FeGe2 [I4/mcm] by LDA -> calculated band gap 0.0 eV; vs observed: band gap = 0 eV (metallic, no gap)
Ir3 Si1 V2 [P4/mmm, #123] by LDA -> density of states within about 0.2 eV of the Fermi level 0.683 states/eV per atom
Sr2FeO2F2 [I4/mmm], -3.6% uniaxial strain along [110] by PBEsol (remark: doubtful) -> energy relative to the unstrained cell 7.747 meV/atom, uniaxial stress, positive in tension -5.155 GPa
Ca2 O6 Sr1 W1 [C2/m, #12] by PBEsol -> volume 14 Å³ per atom
Mn2 V1 [I4/mmm, #139] by PBEsol -> density of states within about 0.2 eV of the Fermi level 1.144 states/eV per atom, mean Fermi velocity 3.157 10⁵ m/s, shear modulus (Hill average) 123.5 GPa, Young's modulus (Hill average) 322.3 GPa, elastic constant C11 491.2 GPa, elastic constant C12 171.2 GPa
elemental iron (Fe) [Fm$\bar{3}$m, #225] by MEAM (force field) -> volume 12 Å³ per atom; vs observed: volume = 11.58 Å³/atom (diffraction)
Ga2 N1 Sb1 [Pmc2$_1$, #26], uniaxial [100] strain of +1.2% by r2SCAN -> lattice constant a 3.738 Å, lattice constant b 6.586 Å, lattice constant c 6.114 Å, density 6.072 g/cm³, mean distance to the nearest neighbour 2.165 Å, shortest distance from Sb to its first shell of neighbours 2.602 Å
Cd2 Hg1 Se3 [P$\bar{4}$m2, #115] by r2SCAN+SOC -> calculated smallest direct gap 0.309 eV
L11 PtCu, (11$\bar{2}$0) plane strained biaxially by +3% by HSE06 -> lowest optical phonon at the zone centre (negative if imaginary) 88.13 cm⁻¹
La4 Lu1 O12 Sc3 [P$\bar{1}$, #2] by HSE06 -> density 6.448 g/cm³, mean distance to the nearest neighbour 2.160 Å, lattice constant a 5.696 Å, lattice constant b 5.851 Å, lattice constant c 8.171 Å, mean distance from Lu to its 6 nearest neighbours 2.192 Å
Al1 Mn1 Ni2 [Fm$\bar{3}$m, #225] by vdW-DF2 -> magnetic moment 1.0 μB per atom
O6 Sc1 Y3 [R$\bar{3}$, #148], uniaxial [11$\bar{2}$0] strain of -1% by PBEsol -> volume 14 Å³ per atom